Calculated properties

Calculations on AgAuNi<sub>4</sub>Pd<sub>2</sub>Sn<sub>4</sub> [Immm, #71] with AM05 (remark: doubtful: it includes the strain energy of another functional's geometry) yield an energy of formation of -0.17 eV/atom.
Calculations on Mg<sub>2</sub>N<sub>2</sub>Zn [I4/mmm, #139] ((100)-plane biaxial strain: -1.2%) with SevenNet-l3i5+D3(BJ) (machine-learned potential) yield a volume of 11.6 Å³/atom.
With PBEsol, we obtain for AgAuO<sub>4</sub>Sr<sub>2</sub> [C2/m, #12] ((100)-plane biaxial strain: +0.5%) an energy relative to the unstrained cell of 0.311 meV/atom and a mean in-plane stress, positive in tension of 0.651 GPa.
With PBEsol, we obtain for CaMgO<sub>2</sub> [R-3m, #166] ((0001)-plane biaxial strain: -1.6%) a volume of 11.1 Å³/atom.
Experimentally, Al0.5In0.5N (alloy, wurtzite, P63mc) has an optical gap of 2.56 eV (film, sputtered on sapphire, degenerate n-type 10^20-10^21 cm-3, Burstein-Moss shifted). With WC, we obtain for AlInN<sub>2</sub> [P3m1, #156] (+1.5% axial strain in the [0001] direction) a calculated smallest direct gap of 0.811 eV.
Calculations on ScAlF6 [Fm-3m] with QSGW yield a calculated smallest direct gap of 13.84 eV.
In the lab, unstrained HfS3 (monoclinic P2_1/m, P21/m) shows a band gap of 2.45 eV (single crystal, UV-VIS absorption). With SOGGA11-X, we obtain for HfS<sub>3</sub> [P2<sub>1</sub>/m, #11] (+1.5% axial strain in the [010] direction) a calculated band gap of 3.78 eV.
Calculations on Cs<sub>2</sub>I<sub>5</sub>MoO [I4mm, #107] with HSE06 (remark: not the ground state) yield a largest spin moment on one atom of 0.473 μB.